DFT results

CoNiAl2 (P2/m), -0.75% biaxial strain in the (010) plane by DFT (PBE) → atomic volume 12.4 Å3/atom
Y3InN4 (Cmmm) by CHGNet 0.3.0 (machine-learned potential) → atomic volume 14.5 Å3/atom
silicon-XII by Stillinger-Weber (force field) → atomic volume 18.0 Å3/atom [experimental value: Si (Fd-3m): volume 20.02 Å³/atom (diffraction)]
ScGaO3 (Pm-3m) by DFT (PBE) → atomic volume 10.8 Å3/atom
Mo4 S1 Se7 (Pm), -0.75% biaxial strain parallel to (001) by GFN1-xTB (tight binding) (remark: doubtful: it relaxed to a cell whose proportions differ from the given one's by over 8%) → atomic volume 19.7 Å3/atom
C1 Nb1 Si1 V1 (R3m) by MACE-MPA-0 (machine-learned potential) → atomic volume 13.1 Å3/atom
S5 Se1 Ti3 (P3m1) by PBE+D3(BJ) → atomic volume 18.4 Å3/atom
Ta2 W3 (C2/m) by PET-OMat-S (machine-learned potential) → atomic volume 16.9 Å3/atom
Cd3 Pb1 Se2 Te2 (Pm), -2.4% biaxial strain parallel to (010) by SevenNet-l3i5 (machine-learned potential) → atomic volume 34.8 Å3/atom
Si1 Sn1 (P63mc) by PET-OMAD-S (machine-learned potential) → atomic volume 26.9 Å3/atom
GaInN2 (P-4m2) by WC → atomic volume 13.6 Å3/atom
Zn2SSe (P3m1), -1.5% biaxial strain in the (0001) plane by PET-MAD-S 1.6 (machine-learned potential) → atomic volume 20.7 Å3/atom
Co2 Ni2 Ru1 Si10 (R3m), pressure: 3 GPa by PET-OMAD-S (machine-learned potential) → atomic volume 12.9 Å3/atom
GeSi3O8 (C2), +1.6% biaxial strain in the (001) plane by rigid-ion Morse (force field) → atomic volume 15.2 Å3/atom
Mg5 O7 Zn2 (R-3m), uniaxial strain ε = +3% along [11-20] by SevenNet-l3i5 (machine-learned potential) → atomic volume 9.9 Å3/atom
Bi1 Hg1 O2 (P63/mmc), pressure: 1.5 GPa by DFT (PBE) → atomic volume 19.8 Å3/atom